Simulation summary

GePbCSn in Pmm2 / optB88-vdW / formation energy per atom 0.8 eV atom⁻¹
BiLiSe3 in R-3c, No. 167 / MACE-MPA-0 (machine-learned potential) (remark: doubtful: it relaxed to a cell whose proportions differ from the given one's by over 8%) / formation energy per atom -0.3 eV atom⁻¹
CdZnSSe in Pmm2, at 1.5 GPa / DFT-PBE / theoretical band-gap energy 1.1 eV; vs observed: Cd0.5Zn0.5S0.5Se0.5 (wurtzite, P63mc): band gap 2.43 eV (film, 300 K, optical transmission)
Rh3YC in Pm-3m, No. 221, -1.5% uniaxial strain along [111] / r2SCAN+D3(BJ) / atomic volume 14 Å3/atom
HfV3N4 in Pm-3m / r2SCAN+SOC / density of electronic states g(E) within roughly 0.2 eV on either side of the Fermi level 0.793 states/eV per atom
In2SiGeO7 in Cm / DFT-r2SCAN / avg. NN distance at the In site (6 neighbors) 2.181 Å
WMo3S8, sheet, +1.6% biaxial strain in its plane / DFT-PBEsol / EA 4.4 eV
Mo3WTe8 in Pmm2, No. 25, +0.8% biaxial strain in the (010) plane / DFT (LDA) (remark: doubtful) / electron band mass 0.52 mₑ
WC-type MoN in P-6m2, No. 187 / DFT-PBE / theoretical density 8.954 g/cm^3 / average distance from each atom to its closest neighbor 2.188 Å / cell length a 2.873 Å / c-axis lattice parameter 2.852 Å / avg. NN distance at the N site (6 neighbors) 2.188 Å; vs observed: a = 2.86, c = 2.8 Å (Bh (WC type)); MoN (phase not stated): density 9180 kg/m³
BiAgLi2 in Fm-3m, No. 225, on the lattice of Li2AgSn / PET-OMAD-S (machine-learned potential) / bulk modulus K 62 GPa
Pb2SSe in Amm2 / HSE03 / theoretical band-gap energy 1.2 eV; vs observed: PbS0.5Se0.5 (alloy, Fm-3m): band gap 0.33 eV (300 K)
NbTiHf2N4 in Cmmm, No. 65, -0.5% biaxial strain in the (001) plane / SevenNet-0 (machine-learned potential) / energy relative to the unstrained structure 0.678 meV/atom / average in-plane stress (tensile positive) -1.939 GPa